In$_{2}$GaYN$_{4}$ (space group Amm2, #38) by r2SCAN => hole effective mass m$_{h}$* harmonically averaged over directions 1.116 m_e
Sr$_{2}$CrTaO$_{6}$ (space group P4/mcc, #124) by r2SCAN (remark: not the ground state) => atomic volume 12 A^3/atom
NiCu$_{3}$Al (space group I4mm, #107), at 7.5 gigapascals by HSE06 => atomic volume 11 A^3/atom
TiRuNi3Al3 (space group Amm2), -0.8% uniaxial strain along [100] by MS0 => density of states N(E) averaged over approximately E$_{F}$ ± 0.2 eV 0.616 states/eV per atom
titanium orthosilicate (space group Cmmm, #65) by PBEsol => E$_{f}$ -2.9 eV atom⁻¹
SrLaVO$_{4}$ (space group Fmm2, #42) by r2SCAN => E$_{f}$ -3.2 eV atom⁻¹
Ag$_{4}$CuBr$_{5}$ (space group R3m, #160) by HSE06 => theoretical min. direct gap 2.057 eV
Pt$_{5}$Cu$_{7}$ (space group Cm, #8), fixed Pt$_{5}$Pd$_{7}$ cell by PBEsol => density of states N(E) averaged over approximately E$_{F}$ ± 0.4 eV 0.749 states/eV per atom
Ag$_{2}$In$_{2}$GaSn$_{3}$ (space group C222, #21), +2% (100) biaxial strain by r2SCAN (remark: doubtful: the k-mesh, or the interpolation on it, may be too coarse) => cell length a 6.051 Å, length of lattice vector b 9.113 Å, lattice constant c 6.892 Å, average nearest-neighbour interatomic distance 3.026 Å, shortest Ga–X distance (X in the first shell) 3.025 Å, maximum first-shell Ga–neighbour separation r$_{max}$ 3.446 Å
TaMoRh$_{8}$ (space group Cmmm, #65) by r2SCAN => atomic volume 14 A^3/atom
C$_{16}$H$_{14}$IN$_{3}$S$_{2}$ (space group P1, #1), at 3 gigapascals by LDA => theoretical band-gap energy 2.3 eV
BaAsP2 (space group P-1) by PBEsol => incompressibility 45 GPa
InGaCdO4 (space group R3m), on the lattice of InGaZnO4 by LDA => conduction-band effective mass 0.20 m_e
CaAu$_{5}$Pb$_{2}$ (space group Immm, #71) by PBEsol => E$_{f}$ -0.2 eV atom⁻¹
vanadium(IV) oxide (space group Cmcm, #63), under biaxial strain of +2.25% in the (001) plane, other dimensions fixed by PET-OMat-S (machine-learned potential) => energy difference ΔE with respect to the unstrained lattice 9.645 meV per atom, average in-plane stress (tensile positive) 5.292 GPa
rock-salt ZnS (space group Fm-3m) by MACE-MPA-0 (machine-learned potential) => incompressibility 84 GPa; vs experiment: bulk modulus = 103.6 GPa (6-coordinate, high-pressure phase)
L10 NiFe (space group P4/mmm) by PBEsol => magnetic moment per atom 1.6 μB per atom; vs experiment: Fe0.5Ni0.5 (alloy, Fm-3m): saturation moment per atom = 1.65 μB (magnetisation)
Zn2SnSiP4 (space group I-4) by HSE06 (remark: without LO-TO splitting) => maximum zone-center phonon frequency (no LO-TO splitting) 470 cm^-1
Hf$_{4}$Co$_{2}$Cu (space group R$\bar{3}$m, #166), -2.4% strain applied along the [0001] axis by r2SCAN => density of states N(E) averaged over approximately E$_{F}$ ± 0.2 eV 0.902 states/eV per atom, energy difference ΔE with respect to the unstrained lattice 3.555 meV per atom, uniaxial stress σ (positive in tension) -2.888 GPa
oxygen (space group P4$_{1}$2$_{1}$2, #92) by MACE-MPA-0+D3(BJ) (machine-learned potential) => atomic volume 23 A^3/atom
TiPtS$_{4}$ (space group I4$_{1}$md, #109) by PBEsol => E$_{f}$ -0.7 eV atom⁻¹
KScBi$_{2}$O$_{6}$ (space group R3, #146), ordered R3 structure with 25% unlike-atom pairs by r2SCAN => total energy with respect to the R3 configuration with 100% unlike-atom pairs -39.92 meV per atom
Zn$_{2}$HfSiO$_{6}$ (space group R3, #146) by rSCAN (remark: doubtful: it includes the strain energy of another functional's geometry) => E$_{f}$ -2.6 eV atom⁻¹
Fe5Pt6Pd (space group Cmmm), spins alternating (100) planes by r2SCAN => density of states N(E) averaged over approximately E$_{F}$ ± 0.4 eV 0.861 states/eV per atom, maximum site-projected spin moment 3.303 Bohr magnetons